zinc-blende HgTe
functional: PET-OMAD-S (machine-learned potential)
average volume per atom: 34.7 Å³/atom
expt.: volume 33.70 Å³/atom (diffraction)

CdTi2SnO6 (R3)
functional: DFT-PBEsol
average volume per atom: 12.3 Å³/atom

RbBr (#221), -2% biaxial strain parallel to (001)
functional: DFT (LDA)
average volume per atom: 30.3 Å³/atom
expt.: unstrained RbBr (Fm-3m): volume 40.65 Å³/atom (diffraction)

Y2GaBN4 (#6)
functional: DFT (LDA)
average volume per atom: 11.4 Å³/atom

NbCo2Ga (P4/mmm)
functional: DFT-PBE
average volume per atom: 13.0 Å³/atom
expt.: NbCo2Ga (Fm-3m): volume 13.17 Å³/atom (diffraction)

Ti3ZrGe4Si4 (#5), -1% uniaxial deformation along [001]
functional: DFT-PBE
average volume per atom: 15.9 Å³/atom

AlB5P6 (#38)
functional: GFN1-xTB (tight binding)
average volume per atom: 17.6 Å³/atom

Al2In2P3Sb (#35)
functional: DFT-PBE
average volume per atom: 25.8 Å³/atom